DFT results

## YHg (R-3m)
WC results
DOS near EF (about ±0.2 eV): 0.869 states/eV per atom
mean Fermi speed: 4.974 10⁵ m/s
E − E(CsCl-type): 169.8 meV per atom

## Co2FeIn (P4/mmm)
r²SCAN results
remark: doubtful
DOS near EF (about ±0.2 eV): 0.410 states/eV per atom
spin polarization near the Fermi level: -15.54 %

## rutile-type tungsten(IV) oxide
GGA-PBEsol results
DOS near EF (about ±0.2 eV): 0.297 states/eV per atom

## Au2NiIn (Pmmm)
revTPSS results
DOS near EF (about ±0.2 eV): 0.573 states/eV per atom
mean Fermi speed: 5.066 10⁵ m/s

## BaZrAl4Ge4 (P2/m)
GGA-PBEsol results
DOS near EF (about ±0.2 eV): 0.437 states/eV per atom

## ZrNbAg2 (Amm2), on the lattice of ZrNbCu2
r²SCAN results
DOS near EF (about ±0.2 eV): 0.879 states/eV per atom
mean Fermi speed: 2.312 10⁵ m/s

## MgCdCu2O4 (Pm), shear strain of +2.4% between the [010] and [100] directions
GGA-PBE results
DOS near EF (about ±0.2 eV): 0.602 states/eV per atom
spin polarization near the Fermi level: -18.29 %
largest atomic spin magnetic moment: 0.508 Bohr magnetons

## Cu3Se2 (P4mm)
rSCAN results
DOS near EF (about ±0.2 eV): 0.517 states/eV per atom

## Th2BiN2 (I4/mmm), under an applied pressure of 4 GPa
LDA results
DOS near EF (about ±0.2 eV): 0.179 states/eV per atom

## WGeSi (I4mm)
vdW-DF2 results
DOS near EF (about ±0.2 eV): 0.170 states/eV per atom
mean Fermi speed: 4.842 10⁵ m/s

## lunar caustic (R-3c)
r2SCAN+rVV10 results
DOS near EF (about ±0.2 eV): 1.043 states/eV per atom

## B2 iron monoaluminide, (110) in-plane biaxial strain of -1%
GGA-PBE results
DOS near EF (about ±0.2 eV): 1.049 states/eV per atom
mean Fermi speed: 3.259 10⁵ m/s
spin polarization near the Fermi level: -72.65 %
largest atomic spin magnetic moment: 0.728 Bohr magnetons
experiment: unstrained FeAl (Pm-3m): ordered moment = 0 μB (for Fe)